Simulation summary

| Formula | Symmetry | System | measured | Functional | Computed band gap [eV] |
|---|---|---|---|---|---|
| Ni5Ge | No. 67 | - | - | r²SCAN | 0.0 |
| orthorhombic MgSiN2 | Pna21 | start: r²SCAN | band gap 5.6 eV (X-ray emission and absorption) | GW (G0W0@r2SCAN) | 6.3 |
| B3 BeTe | - | - | band gap 2.8 eV (zinc blende, 300 K, indirect, optical reflection) | DD-RSH-CAM with spin-orbit coupling | 2.6 |
| Ca2Cu6P5 | I4/mmm | - | band gap 0 eV (a metal, no gap) | r²SCAN | 0.0 |